Computed values

We ran HSE on Sr$_2$Ti$_3$O$_8$ [C2/m] and found that its average volume per atom is 13 Å³ per atom. When NaCu$_3$Se$_2$ [C2/m] is calculated with HSE, the average volume per atom is 19 Å³ per atom. We ran r²SCAN+rVV10 on Li3InGe [R3m] and found that its average volume per atom is 17 Å³ per atom. We ran r²SCAN on Sc$_2$Rh$_3$Zn [P$\bar{3}$m1] and found that its average volume per atom is 15 Å³ per atom. When K$_6$Si$_{10}$O$_{23}$ [Amm2] is calculated with r²SCAN, the average volume per atom is 15 Å³ per atom. When Sn2S3 [P-3m1] is calculated with rev-vdW-DF2, the average volume per atom is 23 Å³ per atom. When Sn2S3 (Pnma) is measured, the volume is 23.28 Å³/atom (diffraction). We ran GGA-PBEsol on Ti$_2$ZnN MAX phase and found that its average volume per atom is 13 Å³ per atom. When Ti$_2$ON [P4/mmm] is calculated with r²SCAN, the average volume per atom is 10 Å³ per atom. When Ag3AsS4 [I-42m] is calculated with r²SCAN+rVV10, the average volume per atom is 22 Å³ per atom. Experiment gives Ag3AsS4 (Pmn21) a volume of 22.33 Å³/atom (diffraction). When Sc2GeTe4 [C2/m] is calculated with r²SCANh, the average volume per atom is 30 Å³ per atom. When MnIrO$_4$ [I4$_1$md] is calculated with r²SCAN, the average volume per atom is 10 Å³ per atom. When ZnInAsTe [R3m] is calculated with r²SCAN, the average volume per atom is 29 Å³ per atom. When ScMoO$_4$ [P$\bar{1}$] (spin-paired calculation) is calculated with r²SCAN+rVV10, the average volume per atom is 11 Å³ per atom. When Y$_3$Al$_2$ [P4$_2$/mnm] is calculated with r²SCAN, the average volume per atom is 26 Å³ per atom. When Sr$_2$W$_2$N$_5$ [Ima2] is calculated with HSE, the average volume per atom is 15 Å³ per atom. When LiSn$_3$AsTe$_5$ [R3m] is calculated with HSE, the average volume per atom is 30 Å³ per atom. When Pd$_5$B$_3$ [I4/mcm] is calculated with r²SCAN, the average volume per atom is 11 Å³ per atom. When silicon monoselenide [Cmcm] is calculated with r²SCAN+D4, the average volume per atom is 25 Å³ per atom. We ran r²SCAN on MnCo$_3$ [Pmmn] and found that its average volume per atom is 12 Å³ per atom. When Sc$_6$CoSb$_2$ [P$\bar{6}$2m] is calculated with r²SCAN+rVV10, the average volume per atom is 22 Å³ per atom. When BaCu$_4$As$_2$ [R$\bar{3}$m] is calculated with rev-vdW-DF2, the average volume per atom is 18 Å³ per atom. When it is measured, the volume is 18.09 Å³/atom (diffraction). We ran vdW-DF-cx on Li4Pd3 [I4/mmm] and found that its average volume per atom is 13 Å³ per atom. We ran r²SCAN on L10 MnRh [P4/mmm] and found that its average volume per atom is 14 Å³ per atom. In the lab, MnRh (P4/mmm) shows a volume of 13.75 Å³/atom (diffraction). We ran r²SCAN0 on CaC2-type barium dioxide and found that its average volume per atom is 16 Å³ per atom. In the lab, it shows a volume of 16.52 Å³/atom (diffraction). We ran r²SCAN on Ni2In-type MnNiGe and found that its average volume per atom is 13 Å³ per atom. We ran r²SCAN on Rh$_5$Pt$_2$ [C2/m] and found that its average volume per atom is 14 Å³ per atom. When Mn$_5$O$_8$ [C2/m] is calculated with r²SCAN, the average volume per atom is 10 Å³ per atom. In experiments on Mn5O8 (C2/m), the volume is 10.42 Å³/atom (diffraction). We ran r²SCAN on SrHf$_3$N$_4$ [R$\bar{3}$m] and found that its average volume per atom is 13 Å³ per atom. When Ti$_2$VO$_4$ [Fdd2] is calculated with r²SCAN+U, the average volume per atom is 11 Å³ per atom. When Tl$_2$Mn$_2$(SO$_4$)$_3$ langbeinite is calculated with r²SCAN+U, the average volume per atom is 14 Å³ per atom. We ran HSE on CaTi$_2$SnO$_6$ [Pmn2$_1$] and found that its average volume per atom is 12 Å³ per atom. When MnCo$_5$Al$_4$ [R$\bar{3}$m] is calculated with r²SCAN, the average volume per atom is 11 Å³ per atom.